| Crystal | Symmetry | Case | Functional | Result | measured |
|---|---|---|---|---|---|
| LiAgNb₂O₆ | R3 | +3.6% isotropic strain within the (0001) plane | PET-OMAD-S (machine-learned potential) | energy difference ΔE with respect to the unstrained lattice 27.25 meV atom⁻¹; direction-averaged in-plane stress σ_ip (positive for tension) 9.660 GPa | - |
| HgSO₄ | F-43m | - | LDA | computed band-gap energy 1.49 eV | HgSO4 (Pmn21): band gap = 4.13 eV (298 K, UV-Vis-NIR transmittance) |